compound, symmetry, case, theory, remark, result, measured
SnSb2Te4, R-3m, -, rev-vdW-DF2, -, volume per atom 32.6 Å³/atom, volume = 31.94 Å³/atom (diffraction)
GaSbP6(11-20) slab, R3m, 18.2 Å slab, r²SCAN, -, density of states within about 0.2 eV of the Fermi energy 0.189 states/eV per atom, -
Pb (elemental lead), -, "film with its surfaces parallel to the (0001) planes, with a thickness of about 15 Å", LDA, -, work function Φ 4.12 eV, -
NiCoB2(100) slab, Pmn2_1, 8.9 Å slab, RPBE, -, D(EF) 0.577 states/eV per atom, -
AlInAsSb(11-20) slab, R3m, 6.5 Å slab, PBE, -, electron affinity (EA) 4.69 eV, -
w-boron nitride, -, "sulfur dopant on a nitrogen site (S_{N}), site fraction 1/36", PBEsol, doubtful: it includes the strain energy of another functional's geometry, energy of substitution 8.50 eV, -
zinc-blende ZnS(110) slab, -, 11.4 Å slab, LDA, -, electron affinity (EA) 3.80 eV, "electron affinity = 3.8 eV ((110) face, photoemission ionisation energy minus band gap)"
3C-gallium monophosphide, -, "neutral interstitial phosphorus (P_{i}), gallium-rich, 32 atoms/cell", PBEsol, -, E_form 4.69 eV, -